DD-RSH-CAM predicts that GeHf2O8Zr (#65) has a calculated minimum direct energy gap of 5.286 eV.
DD-RSH-CAM predicts that MgO6Ta2 (#136) (uniaxial [110] strain of -1.5%) has a calculated minimum direct energy gap of 5.554 eV. In experiments on MgO6Ta2 (P42/mnm), the optical gap is 4.28 eV (at an unstated temperature, from the absorption edge in transmission, on a single crystal).